DFT results

Crystal, Space group, System, experiment, Functional, Theoretical band gap [eV]
MgCd2S3, No. 119, -, -, GGA-PBEsol, 1.52
MoTaAs3, No. 12, -, -, GGA-PBE, 0.00
Sn2SSe, R-3m, -3% biaxial strain in the (10-10) plane, -, PW91, 0.00
PtTe2, P-3m1, "+2% biaxial strain in the (10-10) plane, other dimensions held", "PtTe2 (layered 1T, P-3m1): band gap 0.5 eV (monolayer, scanning tunneling spectroscopy)", PBE+D3(BJ), 0.00
H2CdO2, No. 164, biaxially strained by -0.8% in the (0001) plane, "H2CdO2 (P-3m1): band gap 4.45 eV (nanostructure, 40 nm, optical absorption)", HSE06@PBE, 3.26
tetragonal perovskite SrHfO3, -, -, "SrHfO3 (cubic perovskite, Pm-3m): band gap 6.1 eV", HSE06@PBE, 5.95
ordered SnW0.5Mo0.5Se4, No. 44, "+2.4% [001] uniaxial strain, lateral dimensions fixed", -, r²SCAN+rVV10, 0.00
Hf2SnGeO8, Immm, at 2.5 GPa, -, GGA-PBEsol, 2.04
Pb2HfSnO6, No. 123, -, -, r²SCAN, 2.97
zinc-blende AlAs, No. 216, biaxially strained by -3% in the (001) plane, unstrained AlAs (F-43m): band gap 2.16 eV (approximate), GGA-PBE, 1.25
ordered W0.5Mo0.5N, No. 194, uniaxial [1-100] strain of +2%, -, DFT-LDA, 0.00
ordered Hf0.5Ti0.5NbC2, No. 12, biaxially strained by +2.4% in the (001) plane, -, GGA-PBEsol, 0.00